Calculated properties

Formula, Symmetry, Case, Theory, Remark, Result, experiment
AuGeSc, No. 186, -1% uniaxial strain along [11-20], GGA-PBEsol, -, cell volume per atom 18.1 Å³ per atom, unstrained AuGeSc (P63mc): volume 18.34 Å³/atom (diffraction)
BaFe2Sb2, I4/mmm, -, HSE, not the ground state; doubtful: it includes the strain energy of another functional's geometry, formation energy -0.31 eV per atom, -
Br4KPdRb, No. 47, -, HSE, -, theoretical minimum vertical band gap 2.726 eV, -
MoRhRuW, No. 47, -, r²SCAN, -, density of states within about 0.2 eV of the Fermi energy 0.740 states/eV per atom; mean carrier speed at the Fermi energy 5.987 10⁵ m/s; isotropically averaged Drude plasma energy 7.748 eV; orientation-averaged ρλ product 6.050 10⁻¹⁶ Ω m², -
Ti4S2Se5Te, P3m1, -, rVV10, without LO-TO splitting, highest-frequency Γ mode without LO–TO splitting 325 cm^-1, -
Al4Ga2La, No. 65, -, TM, -, cell volume per atom 18.8 Å³ per atom, -
AuGa, Pnma, -, r²SCAN, -, cell volume per atom 17.7 Å³ per atom, volume 17.14 Å³/atom (diffraction)
InTi5, No. 189, "+1% biaxial strain in the (0001) plane, other dimensions held", DFT-LDA, -, density of states within about 0.2 eV of the Fermi energy 1.016 states/eV per atom, -
Cd3InZn, No. 8, -, GGA-PBEsol, without LO-TO splitting, highest-frequency Γ mode without LO–TO splitting 190 cm^-1, -
GaInS2, No. 160, -, r²SCAN, -, lowest optical phonon frequency at Γ (imaginary shown as negative) 57.87 cm^-1, -
AsGa2P3SiZn, No. 8, -, HSE, -, theoretical band gap 2.07 eV, -
C2N3Nb3Ta2, No. 187, -, r²SCAN, -, formation energy -0.93 eV per atom, -